DFT results

lead indium sulfide (PbIn2S4) in Pnma, #62 / r2SCAN / high-frequency dielectric constant ε_∞: 9.11 / ε_ion: 41.7 / RI: 3.02 / birefringence magnitude: 0.015 / electronic zero-frequency reflectivity R(0): 0.252 / electronic polarizability: 27.6 Å³ per formula unit
TeO2 in Fdd2, #43 / HSE06 / high-frequency dielectric constant ε_∞: 4.21 / RI: 2.05 / birefringence magnitude: 0.429 / electronic zero-frequency reflectivity R(0): 0.119 / electronic polarizability: 5.91 Å³ per formula unit [measured: TeO2 (alpha, tetragonal paratellurite, P41212): electronic permittivity = 5.38 (single crystal, along c, 300 K, FT-IR reflectance); TeO2 (phase not stated): refractive index = 2.279 (linear index); TeO2 (tellurite, Pbca): size of the birefringence = 0.35 (single crystal, at 671 nm)]
potassium scandium oxide (KScO2) in R-3m, #166 / r2SCAN / high-frequency dielectric constant ε_∞: 3.60 / ε_ion: 11.9 / RI: 1.90 / birefringence magnitude: 0.168 / electronic zero-frequency reflectivity R(0): 0.096 / electronic polarizability: 6.05 Å³ per formula unit
lithium manganese iron fluoride (LiMnFeF6) in P321, #150 / HSE06 / high-frequency dielectric constant ε_∞: 2.45 / RI: 1.57 / birefringence magnitude: 0.011 / electronic zero-frequency reflectivity R(0): 0.049 / electronic polarizability: 8.05 Å³ per formula unit
C7H7ClCoN2O4 in C2/c, #15 / r²SCAN+rVV10 and HSE06 / high-frequency dielectric constant ε_∞: 2.75 / ε_ion: 2.55 / RI: 1.66 / birefringence magnitude: 0.205 / electronic zero-frequency reflectivity R(0): 0.061 / electronic polarizability: 19.5 Å³ per formula unit
Ba3(PSe4)(PO4) in P-1 / HSE06 / high-frequency dielectric constant ε_∞: 4.23 / RI: 2.06 / birefringence magnitude: 0.106 / electronic zero-frequency reflectivity R(0): 0.120 / electronic polarizability: 37.2 Å³ per formula unit
SmSF in P4/nmm / r2SCAN / high-frequency dielectric constant ε_∞: 5.37 / ε_ion: 9.61 / RI: 2.32 / birefringence magnitude: 0.281 / electronic zero-frequency reflectivity R(0): 0.158 / electronic polarizability: 7.31 Å³ per formula unit
alpha-Cs2MoO4 in Pnma, #62 / r2SCAN / high-frequency dielectric constant ε_∞: 2.72 / ε_ion: 4.60 / RI: 1.65 / birefringence magnitude: 0.013 / electronic zero-frequency reflectivity R(0): 0.060 / electronic polarizability: 14.1 Å³ per formula unit
Cd2ZnS3 in Imm2 / HSE06 / high-frequency dielectric constant ε_∞: 5.17 / RI: 2.27 / birefringence magnitude: 0.015 / electronic zero-frequency reflectivity R(0): 0.151 / electronic polarizability: 19.4 Å³ per formula unit
BaVO2(AsO4) in P2_1/c, #14 / HSE06 / high-frequency dielectric constant ε_∞: 3.38 / RI: 1.84 / birefringence magnitude: 0.124 / electronic zero-frequency reflectivity R(0): 0.087 / electronic polarizability: 13.8 Å³ per formula unit
Zn2P2Se6 in R-3, #148 / r²SCAN and r²SCAN+rVV10 / high-frequency dielectric constant ε_∞: 7.71 / ε_ion: 7.94 / RI: 2.78 / birefringence magnitude: 0.711 / electronic zero-frequency reflectivity R(0): 0.221 / electronic polarizability: 37.6 Å³ per formula unit
Ca2MnWO6 in P21/c / r²SCAN+U and HSE06 / high-frequency dielectric constant ε_∞: 4.39 / ε_ion: 20.8 / RI: 2.09 / birefringence magnitude: 0.030 / electronic zero-frequency reflectivity R(0): 0.125 / electronic polarizability: 15.2 Å³ per formula unit
barium strontium indium oxide (BaSr2In2O6) in I4mm, #107 / HSE06 / high-frequency dielectric constant ε_∞: 3.78 / RI: 1.94 / birefringence magnitude: 0.059 / electronic zero-frequency reflectivity R(0): 0.103 / electronic polarizability: 20.4 Å³ per formula unit
monoclinic Li2Fe(SO4)2 / HSE06 / high-frequency dielectric constant ε_∞: 2.45 / RI: 1.57 / birefringence magnitude: 0.016 / electronic zero-frequency reflectivity R(0): 0.049 / electronic polarizability: 11.9 Å³ per formula unit
gadolinium yttrium oxide (Gd5Y11O24) in P1, #1 / HSE06 / high-frequency dielectric constant ε_∞: 3.61 / RI: 1.90 / birefringence magnitude: 0.001 / electronic zero-frequency reflectivity R(0): 0.096 / electronic polarizability: 67.5 Å³ per formula unit
InGeAsS in P3m1 / HSE06 / high-frequency dielectric constant ε_∞: 8.71 / RI: 2.95 / birefringence magnitude: 0.381 / electronic zero-frequency reflectivity R(0): 0.244 / electronic polarizability: 17.3 Å³ per formula unit